δ1-MoN, under uniaxial strain of +2% in the [1$\bar{1}$00] direction, other dimensions fixed
functional: DFT (r2SCAN)
near-Fermi-level density of states (DOS, window half-width ≈ 0.2 eV): 0.552 states/eV per atom
Fermi velocity averaged over the Fermi surface: 6.218 10⁵ m/s
strain energy: 7.543 meV per atom
uniaxial stress (+ tensile, − compressive): 11.94 GPa

GeSb (Fm$\bar{3}$m)
functional: DFT (r2SCAN)
remark: doubtful: it includes the strain energy of another functional's geometry
enthalpy of formation: 0.21 eV atom⁻¹

Ti$_4$CN (I$\bar{4}$m2), under uniaxial strain of +2% in the [100] direction, other dimensions fixed
functional: DFT-PBEsol
theoretical energy band gap: 0.00 eV

YIn$_2$N$_3$ (P$\bar{3}$m1)
functional: PET-MAD-S 1.6+D3(BJ) (machine-learned potential)
C$_{44}$: 86.52 GPa
Poisson's ratio (Voigt–Reuss–Hill average): 0.257
polycrystalline P-wave velocity: 6.329 km/s
transverse elastic wave velocity in the polycrystal: 3.621 km/s
θ$_D$ from the mean sound velocity: 509.1 K

GeZrO4 (P-4m2)
functional: MACE-MPA-0 (machine-learned potential)
remark: without LO-TO splitting
maximum zone-center phonon frequency (no LO-TO splitting): 670 1/cm
experiment: GeZrO4 (I41/a): highest zone-centre phonon 802 cm⁻¹ (powder, Raman spectroscopy)

Si$_2$GeC (P$\bar{4}$m2)
functional: SCAN
near-Fermi-level density of states (DOS, window half-width ≈ 0.2 eV): 0.166 states/eV per atom
Fermi velocity averaged over the Fermi surface: 4.685 10⁵ m/s

Sn$_2$GeSiO$_6$ (R3)
functional: MACE-MPA-0 (machine-learned potential)
cell volume per atom: 15.1 Å^3/atom

NbRuCuAl (Pmmm)
functional: DFT (r2SCAN)
enthalpy of formation: -0.29 eV atom⁻¹

HfTiN2 (P4/mmm), -1.6% uniaxial strain along [110]
functional: DFT (r2SCAN)
near-Fermi-level density of states (DOS, window half-width ≈ 0.2 eV): 0.393 states/eV per atom
Fermi velocity averaged over the Fermi surface: 7.645 10⁵ m/s
strain energy: 5.538 meV per atom
uniaxial stress (+ tensile, − compressive): -10.24 GPa

Fe$_3$Se$_4$ (C2/m), (010) biaxial strain, ε = -0.8%
functional: DFT-PBEsol
first-shell Se bond distance (max.): 2.514 angstrom

Ti$_2$Pt$_2$SiGe (P$\bar{4}$m2), -2.4% axial strain in the [100] direction
functional: DFT (r2SCAN)
cell volume per atom: 17.0 Å^3/atom

cubic BaSnO$_3$
functional: PET-OMAD-S (machine-learned potential)
cell volume per atom: 14.0 Å^3/atom
experiment: volume 13.87 Å³/atom (diffraction)

WTiSi2 (Pmc21), +0.75% uniaxial strain along [010]
functional: DFT-PBEsol
cell volume per atom: 14.2 Å^3/atom

RuCoIr$_2$Si$_8$ (P2/m)
functional: DFT-PBE
cell volume per atom: 14.8 Å^3/atom

BAlAs$_2$ (P3m1)
functional: DFT-PBE
cell volume per atom: 18.7 Å^3/atom

Y$_9$Fe$_{10}$Si$_{10}$ (Immm)
functional: DFT-PBE
lattice constant a: 5.265 angstrom
unit cell dimension b: 13.20 angstrom
lattice parameter c: 13.96 angstrom